| formula | symmetry | system | theory | calculated band gap [eV] | expt. |
|---|---|---|---|---|---|
| KInS2 | R-3m | - | PBE0@PBE | 3.36 | - |
| Sr2HfPbO6 | P4/mmm | at 6 gigapascals | HSE06 | 3.75 | - |
| Bi2Te3 | R-3m | +2% biaxial strain in the (0001) plane | HSE03 | 0.35 | unstrained Bi2Te3 (R-3m): band gap = 0.13 eV (298 K) |
| YSc2InN4 | I-4m2 | - | mBJ | 1.68 | - |
| Al9PtNi2 | P4/mmm | - | LDA | 0.00 | - |
| CsFeSe2 | Immm | spins ferromagnetic | PBE | 0.00 | - |
| half-Heusler ZrCoBi | - | - | HSE03 | 1.16 | - |
| ZnNb2Se6 | P42/mnm | at 4 GPa | PBE | 0.00 | - |
| anatase TiO2 | - | - | PBEsol | 2.08 | band gap = 3.2 eV (anatase, bulk) |
| MnP-type CrP | - | (001) in-plane biaxial strain of -0.75% | PBE | 0.00 | - |
| Sr2BiNbO6 | Pmm2 | - | optB86b-vdW | 1.39 | - |
| PbSe | I4/mmm | - | rVV10 | 0.37 | PbSe (Fm-3m): band gap = 0.28 eV (300 K, direct) |
| La4S5O | Cm | - | r²SCAN | 2.51 | - |
| L12 Pt3Ga | Pm-3m | +4.5% strain applied along the [001] axis | PBE | 0.00 | - |
| GaAl2N3 | C222 | +1% biaxial strain in the (100) plane | PBE0@PBE | 5.09 | GaAl2N3 (alloy, P63mc): band gap = 4.87 eV (film, optical transmittance and reflectance) |
| ordered In0.125Ga0.875Se | P3m1 | +1.2% shear, axes [1-100] and [0001] | RPBE+D3 | 0.93 | - |